We ran DFT (PBEsol) on the Co-Cu-Pt compound CoCuPt in P63/mmc and found that its net magnetization is 0.71 μB per atom.
We ran DFT (PBE) on VNiF in R3m (-2.25% biaxial strain in the (0001) plane) and found that its average volume per atom is 11.2 Å^3/atom.
We ran r2SCAN meta-GGA on ScInN2 (scandium indium nitride) in P4/mmm (-1% [110] uniaxial strain) (remark: without LO-TO splitting) and found that its maximum zone-center phonon frequency (no LO-TO splitting) is 522 cm^-1.
When Ga2TeSe in P3m1 is calculated with DFT-LDA (remark: doubtful: the gap is so narrow that the bands may be inverted), the harmonic mean of the directional hole effective masses is 0.090 mₑ.
When A15 Mo3Ga in Pm-3n (-2% equibiaxial strain in (001)) is calculated with DFT (PBE), the average volume per atom is 14.9 Å^3/atom. Experimentally, unstrained Mo3Ga (Pm-3n) has a volume of 15.05 Å³/atom (45 K, diffraction).
We ran PET-OMat-S (machine-learned potential) on the Fe-Pt-Ni compound FePt2Ni in P4/mmm and found that its heat of formation is -0.22 eV atom⁻¹.
When In3AlN4 (indium aluminum nitride) in Cmmm is calculated with DFT (PBE) (remark: doubtful), the softest optical mode frequency at q = 0 (negative if unstable) is -36.00 cm^-1.
When LaCuAl3 in I4mm is calculated with PET-OMat-S (machine-learned potential), the average volume per atom is 19.8 Å^3/atom.
We ran PET-OMat-S (machine-learned potential) on SrSnS3 (strontium tin sulfide) in R3m (at 2 gigapascals) and found that its average volume per atom is 23.6 Å^3/atom.
When Sn4S5Se3 in Cm (-1.2% uniaxial strain along [010]) is calculated with DFT (PBEsol), the average volume per atom is 24.1 Å^3/atom.
When Ni2PBr in P3m1 is calculated with DFT (PBEsol), the heat of formation is -0.06 eV atom⁻¹.
We ran PBE+D3(BJ) on IrPtO4 (iridium platinum oxide) in P-3m1 (-1.6% equibiaxial strain in (0001)) and found that its electronic DOS in a window of about ±0.2 eV centered on the Fermi energy is 0.439 states/eV per atom and its average in-plane stress (tensile positive) is -7.213 GPa.